C6H6BrN (P21/m); LDA (remark: doubtful: it includes the strain energy of another functional's geometry); E$_f$: -0.09 eV per atom
bcc Fe (Im-3m); LDA; magnetic moment per atom: 2.00 μ_B/atom [experiment: saturation moment per atom 2.22 μB (ground state)]
B4NP2As (P3m1), at 2.5 GPa; r²SCAN; atomic volume: 10.6 A^3/atom
CsAgZnSe2 (Cmme); HSE06; E$_f$: -0.87 eV per atom
InSc$_2$AlN$_4$ (P2/m, no. 10); MACE-MPA-0 (machine-learned potential); Hill shear modulus: 124.3 GPa; modulus of elasticity (Hill average): 311.1 GPa; Poisson's ratio ν$_H$ in the Hill approximation: 0.251; longitudinal wave velocity of the polycrystalline aggregate: 8.314 km/s; transverse elastic wave velocity in the polycrystal: 4.794 km/s; Debye temperature derived from elastic moduli: 711.7 K
Ga$_2$FeHf (Cmcm, no. 63); SevenNet-0 (machine-learned potential); bulk modulus K: 112 GPa
GaInS$_3$ (Cmc2$_1$, no. 36); HSE06+D3; computed band gap: 2.91 eV [experiment: GaInS3 (P61): band gap 2.73 eV (imaging spectroscopic ellipsometry)]
Al$_2$AuIn$_3$Sb$_6$ (Pmm2, no. 25); PBEsol; near-Fermi-level density of states (DOS, window half-width ≈ 0.4 eV): 0.357 states/eV per atom
ZrWSe4 (P2/m); vdW-DF-cx; computed band gap: 0.00 eV
CaCuO2 (P4/mmm), +1.8% shear strain between [001] and [100]; MACE-MPA-0 (machine-learned potential); E$_{strained}$ − E$_{unstrained}$: 0.498 meV/atom; shearing stress (τ): 0.732 GPa
ZnCd$_2$Mg$_2$S$_5$ (R3m, no. 160); r²SCAN; atomic volume: 18.4 A^3/atom
Au$_6$CsFrSe$_4$ (C2/m, no. 12); TM; computed band gap: 2.11 eV
RuO2 (P42/mnm); LAK; near-Fermi-level density of states (DOS, window half-width ≈ 0.2 eV): 0.491 states/eV per atom
CrSrO$_2$ (P4/mmm, no. 123), (100) biaxial strain, ε$_∥$ = +2%, ε$_⊥$ = 0; SevenNet-l3i5 (machine-learned potential); E$_{strained}$ − E$_{unstrained}$: 8.306 meV/atom; average in-plane stress (σ$_{xx}$ + σ$_{yy}$)/2 (tensile > 0): 4.447 GPa
Cd$_2$Pb$_3$Te$_5$ (R$\bar{3}$m, no. 166); r²SCAN (remark: doubtful: the gap is so narrow that the bands may be inverted); directional harmonic mean hole mass ⟨1/m$_h$*⟩⁻¹: 0.586 m0
NbSi (P63/mmc); rSCAN (remark: doubtful: it includes the strain energy of another functional's geometry); energy difference ΔE with respect to the Cmmm phase: 7.51 meV/atom
Y$_8$C$_2$BiSb$_3$ (Amm2, no. 38); r²SCAN; near-Fermi-level density of states (DOS, window half-width ≈ 0.4 eV): 0.684 states/eV per atom
AlInSe$_3$ (Cmc2$_1$, no. 36); PET-OMAD-S+D3(BJ) (machine-learned potential) (remark: without LO-TO splitting); maximum zone-center phonon frequency (no LO-TO splitting): 399 1/cm
C4H7I2NTe2 (Cc); SevenNet-l3i5 (machine-learned potential); E$_f$: -0.05 eV per atom
Ta3Co4Cu (Pmmm); MACE-MPA-0 (machine-learned potential) (remark: without LO-TO splitting); maximum zone-center phonon frequency (no LO-TO splitting): 236 1/cm
infinite-layer CuSrO$_2$ (P4/mmm, no. 123); PET-OMat-S (machine-learned potential); elastic stiffness c44: 49.20 GPa; Poisson's ratio ν$_H$ in the Hill approximation: 0.255; longitudinal wave velocity of the polycrystalline aggregate: 5.898 km/s; transverse elastic wave velocity in the polycrystal: 3.384 km/s; Debye temperature derived from elastic moduli: 469.2 K
SrPdMnGe2 (I-4m2); MACE-MPA-0 (machine-learned potential); E$_f$: -0.53 eV per atom
PdPtIr$_2$ (P4/mmm, no. 123); HSE06; bulk modulus K: 304 GPa
TiMgSi$_2$O$_7$ (C2, no. 5); SCAN+rVV10; computed band gap: 3.76 eV
LaOH (F-43m); PBEsol+D3(BJ); E$_f$: -2.27 eV per atom
Cu$_3$La$_3$Sb$_4$ (I$\bar{4}$3d, no. 220), (110) biaxial strain, ε$_∥$ = +1.5%, ε$_⊥$ = 0; HSE06; computed minimum direct energy gap: 0.526 eV; median optical excitation energy: 2.575 eV
Al (aluminum) (R$\bar{3}$m, no. 166), external pressure of 5 GPa; r²SCAN; near-Fermi-level density of states (DOS, window half-width ≈ 0.2 eV): 0.364 states/eV per atom; ⟨v$_F$⟩: 13.31 10⁵ m/s; enthalpy relative to the bcc phase: -94.69 meV/atom
TiTaRh5Pt (Pmm2); PET-OMat-S (machine-learned potential); Hill shear modulus: 144.1 GPa; modulus of elasticity (Hill average): 359.4 GPa; Poisson's ratio ν$_H$ in the Hill approximation: 0.247; longitudinal wave velocity of the polycrystalline aggregate: 5.681 km/s; transverse elastic wave velocity in the polycrystal: 3.294 km/s; Debye temperature derived from elastic moduli: 444.6 K
MgIrAgIn (F-43m); PBEsol; computed band gap: 0.00 eV
TiW$_3$Zr$_2$C$_6$ (P4mm, no. 99); PET-OMat-S (machine-learned potential) (remark: without LO-TO splitting); maximum zone-center phonon frequency (no LO-TO splitting): 682 1/cm
InGa$_2$ZnBa (I$\bar{4}$m2, no. 119), lattice fixed to that of BaZnGa$_2$Al; SOGGA; near-Fermi-level density of states (DOS, window half-width ≈ 0.2 eV): 0.273 states/eV per atom
C$_5$H$_7$N$_3$O$_3$ (P2$_1$/c, no. 14), external pressure of 6 GPa; r2SCAN+rVV10; computed minimum direct energy gap: 2.168 eV